Within PBEsol+DMFT, ZrVSb (space group I4/mmm) is found to have a largest lasting magnetic moment of any d shell in the paramagnetic regime of 0.276 μB, a largest instantaneous d-shell magnetic moment of 1.885 μB and a quasiparticle mass enhancement of 1.227.
FeCo2Al4 (space group I4/mmm) was studied in optB88-vdW, where its net magnetization equals 0.0 μ_B/atom.
Within TPSS, MgLu3N (space group Pm-3m) is found to have a mean atomic volume of 19 Å3/atom.
ZrV3B8 (space group P6/mmm) was studied in RPA@r2SCAN, where its ΔE_f equals -0.8 eV atom⁻¹.
Within GGA-PBEsol, Hf2NbTiN4 (space group Pmm2) is found to have a ΔE_f of -1.7 eV atom⁻¹.
Within SevenNet-l3i5 (machine-learned potential), Ba2SbAsO7 (space group Imma) is found to have a ΔE_f of -1.9 eV atom⁻¹.
HgZn3S3Te (space group P3m1) was studied in BEEF-vdW, where its mean atomic volume equals 25 Å3/atom.
Within r²SCAN, vacancy-ordered double perovskite cesium zirconium bromide (space group Fm-3m) is found to have a mean atomic volume of 37 Å3/atom.
Within PET-OMAD-S (machine-learned potential), TiNb2Mo3 (space group P4/mmm) (remark: without LO-TO splitting) is found to have a highest phonon wavenumber at q = 0 (without LO–TO splitting) of 271 cm^-1.
Within r²SCAN, Pb2Sb2O7 (lead antimonate) (space group C2/m) (remark: without LO-TO splitting) is found to have a highest phonon wavenumber at q = 0 (without LO–TO splitting) of 803 cm^-1.
Li2HgGeS2Se2 (space group C2) was studied in GGA-PBEsol, where its min. optical phonon freq. at Γ (imag. as negative) equals 45.67 cm^-1.
Within MACE-MPA-0 (machine-learned potential), RbNaAg2Te2 (space group P-3m1) is found to have an arithmetic mean of the Voigt and Reuss shear moduli of 12.88 GPa, a modulus of elasticity (Hill average) of 32.85 GPa, a single-crystal elastic constant C11 of 63.00 GPa, a single-crystal elastic constant C12 of 27.56 GPa, a single-crystal elastic constant C13 of 13.20 GPa and a single-crystal elastic constant C33 of 22.09 GPa.
Within HSE06, VFeB2 (space group Amm2) (at 10 GPa) (remark: doubtful; without LO-TO splitting) is found to have a highest phonon wavenumber at q = 0 (without LO–TO splitting) of 813 cm^-1.
CdSe (cadmium selenide) (space group P4_2/mnm) was studied in r²SCAN, where its min. optical phonon freq. at Γ (imag. as negative) equals 11.33 cm^-1, its lattice thermal conductivity (κ_xx + κ_yy + κ_zz)/3 at room temperature equals 2.744 W/(m·K), its κ_L,c(300 K) equals 3.229 W/(m·K) and its isotropic average of the lattice thermal conductivity tensor at room temperature in the absence of isotopic disorder equals 2.774 W/(m·K). When CdSe (P63mc) is measured, the thermal conductivity is 9 W/(m K) (300 K, approximate). When CdSe (hexagonal, point group 6mm, P63mc) is measured, the thermal conductivity is 6.9 W/(m K) (single crystal, along c, 293 K).
V (space group Fd-3m) was studied in HSE06, where its mean atomic volume equals 13 Å3/atom. Measurements on V (Im-3m) find a volume of 13.89 Å³/atom (diffraction).
Within GGA-PBEsol, rock-salt magnesium selenide (space group Fm-3m) (+1.2% uniaxial strain along [001]) is found to have an ε(0) of 18.
Within SevenNet-l3i5 (machine-learned potential), Mg2Ge3O8 (space group C2/m) is found to have a ΔE_f of -2.0 eV atom⁻¹.
Ba3SiO5 (space group I4/mcm) was studied in GGA-PBEsol, where its computed band-gap energy equals 3.4 eV.
Within r²SCAN, YSc2In3Se6 (space group C2/m) (remark: doubtful) is found to have an electron band mass of 0.78 mₑ.
Al2Se3 (aluminum selenide) (space group Cc) was studied in GGA-PBEsol, where its ε(0) equals 10.
Within r²SCAN, BiSbO3 (space group Pna2_1) (+3% uniaxial strain along [100]) is found to have an energy relative to the unstrained structure of 3.644 meV per atom and a uniaxial stress (tension positive) of 2.242 GPa.
Within r2SCAN+D3(BJ), BiAsTe2S (space group P2/m) is found to have a ΔE_f of -0.2 eV atom⁻¹.
Ga3Al4As7 (space group R3m) was studied in LDA, where its orientationally averaged effective hole mass (harmonic average) equals 0.153 mₑ.
Within HSE06, Sr2SiF8 (space group C2/m) (+1% uniaxial strain along [001]) (remark: without LO-TO splitting) is found to have a highest phonon wavenumber at q = 0 (without LO–TO splitting) of 812 cm^-1.
CdZn4S3Se2 (space group R3m) was studied in GGA-PBEsol, where its orientationally averaged effective hole mass (harmonic average) equals 0.332 mₑ, its arithmetic mean of the Voigt and Reuss shear moduli equals 27.27 GPa, its modulus of elasticity (Hill average) equals 72.21 GPa, its single-crystal elastic constant C11 equals 105.6 GPa and its single-crystal elastic constant C12 equals 51.87 GPa.
VZn3Cu2 (space group P4/mmm) was studied in GGA-PBEsol, where its single-crystal elastic constant C33 equals 184.2 GPa, its single-crystal elastic constant C44 equals 101.3 GPa, its direction-averaged ω_p equals 5.898 eV, its in-plane Drude plasma frequency equals 6.399 eV, its Drude plasma frequency for light polarized along c equals 4.741 eV and its product of resistivity and electron mean free path, averaged over directions equals 9.411 10⁻¹⁶ Ω m².
NiPt (space group R-3m) (+2.25% biaxial strain in the (10-10) plane) was studied in r²SCAN (remark: without LO-TO splitting), where its highest phonon wavenumber at q = 0 (without LO–TO splitting) equals 205 cm^-1.
Within r²SCAN, CaSc2SnO6 (space group R3) is found to have a single-crystal elastic constant C13 of 101.9 GPa, a single-crystal elastic constant C33 of 228.1 GPa, a single-crystal elastic constant C44 of 75.06 GPa, a Poisson's ratio (Hill) of 0.301, a longitudinal sound velocity v_l (polycrystalline) of 7.559 km/s and an isotropic aggregate V_S of 4.030 km/s.
Within SCAN, RbCaSbI6 (space group P312) (remark: doubtful) is found to have an orientationally averaged effective hole mass (harmonic average) of 7.802 mₑ.
YScAl2N4 (space group C2/m) was studied in mBJ, where its orientationally averaged effective hole mass (harmonic average) equals 0.546 mₑ.
YAlGe (space group P-62m) was studied in GGA-PBEsol (remark: doubtful), where its ab-plane electron-phonon resistivity at room temperature equals 120.3 μΩ·cm, its phonon-limited electrical resistivity ρ_c at room temperature equals 80.49 μΩ·cm, its dimensionless electron–phonon coupling λ_el-ph equals 0.406 and its electronic mean free path ℓ at room temperature equals 4.503 nm.
L21 MnRh2Al was studied in LDA, where its ΔE_f equals -0.6 eV atom⁻¹.